Simulation summary

When BaGaGeH (P3m1) is measured, a = 4.334, c = 5.189 Å (diffraction). BaGaGeH in P3m1 was studied in r²SCAN, where its density equals 5.479 g/cm³, its lattice constant a equals 4.327 Å, its lattice constant c equals 5.248 Å and its mean distance from the Ba site to its 3 nearest neighbours equals 2.581 Å.

Measurements on AgCl (cerargyrite, Fm-3m) find a density of 5.55 g/cm³ (298 K). AgCl in P63mc was studied in PBEsol, where its density equals 4.678 g/cm³, its mean distance to the nearest neighbour equals 2.542 Å, its lattice constant a equals 4.196 Å, its lattice constant c equals 6.672 Å and its mean distance from the Cl site to its 4 nearest neighbours equals 2.548 Å.

Within PBEsol, Li2PdIn in F-43m, #216 is found to have a density of 6.232 g/cm³, a mean distance to the nearest neighbour of 2.730 Å, a lattice constant a of 6.304 Å and a mean distance from the In site to its 8 nearest neighbours of 2.730 Å.

In experiments on ScPt (Pm-3m), a = 3.27 Å (CsCl type). B2 ScPt in Pm-3m was studied in PBEsol, where its density equals 11.51 g/cm³, its mean distance to the nearest neighbour equals 2.823 Å, its lattice constant a equals 3.260 Å and its mean distance from the Pt site to its 8 nearest neighbours equals 2.823 Å.

WTiCSi in Pmm2, #25 was studied in r²SCAN, where its density equals 8.530 g/cm³, its mean distance to the nearest neighbour equals 2.288 Å, its lattice constant a equals 2.840 Å, its lattice constant b equals 2.946 Å, its lattice constant c equals 6.324 Å and its mean distance from the Ti site to its 2 nearest neighbours equals 2.184 Å.

In experiments on MgGeN2 (Pna21), the density is 4.41 g/cm³ (X-ray density, X-ray powder diffraction). Within PBEsol, MgGeN2 (magnesium germanium nitride) in R-3m, #166 is found to have a density of 5.480 g/cm³, a mean distance to the nearest neighbour of 2.079 Å, a lattice constant a of 2.965 Å, a lattice constant c of 14.92 Å and a mean distance from the Mg site to its 6 nearest neighbours of 2.197 Å.

In experiments on ZrCu2Zn (Fm-3m), a = 6.18 Å (diffraction). Within PBEsol, ZrCu2Zn in Fm-3m, #225 is found to have a density of 8.186 g/cm³, a mean distance to the nearest neighbour of 2.654 Å, a lattice constant a of 6.129 Å and a mean distance from the Zn site to its 8 nearest neighbours of 2.654 Å.

Mo2AlN in P63/mmc, #194 was studied in PBEsol, where its density equals 7.698 g/cm³, its mean distance to the nearest neighbour equals 2.297 Å, its lattice constant a equals 2.831 Å, its lattice constant c equals 14.47 Å and its mean distance from the Mo site to its 3 nearest neighbours equals 2.138 Å.

Measurements on unstrained CaF2 (CaF2 type, Fm-3m) find a density of 3.18 g/cm³. Within PBEsol, fluorite calcium fluoride (under biaxial strain of -1.5% in the (001) plane) is found to have a density of 3.315 g/cm³, a mean distance to the nearest neighbour of 2.334 Å, a shortest distance from F to its first shell of neighbours of 2.334 Å, a longest distance from F to its first shell of neighbours of 2.334 Å and a strain normal to the (001) plane of 0.904 %.

IrCu in P4/mmm was studied in PBEsol, where its density equals 16.50 g/cm³, its mean distance to the nearest neighbour equals 2.618 Å, its lattice constant a equals 2.657 Å, its lattice constant c equals 3.647 Å and its mean distance from the Ir site to its 12 nearest neighbours equals 2.631 Å.

GaInBP3 in P3m1, #156 was studied in PBEsol, where its density equals 4.255 g/cm³, its mean distance to the nearest neighbour equals 2.195 Å, its lattice constant a equals 3.724 Å, its lattice constant c equals 9.369 Å and its mean distance from the In site to its 4 nearest neighbours equals 2.450 Å.

In the lab, YPtBi (F-43m) shows a = 6.65 Å (half-Heusler, powder X-ray diffraction). Within PBEsol, YPtBi in F-43m is found to have a density of 11.14 g/cm³, a mean distance to the nearest neighbour of 2.879 Å, a lattice constant a of 6.649 Å and a mean distance from the Pt site to its 8 nearest neighbours of 2.879 Å.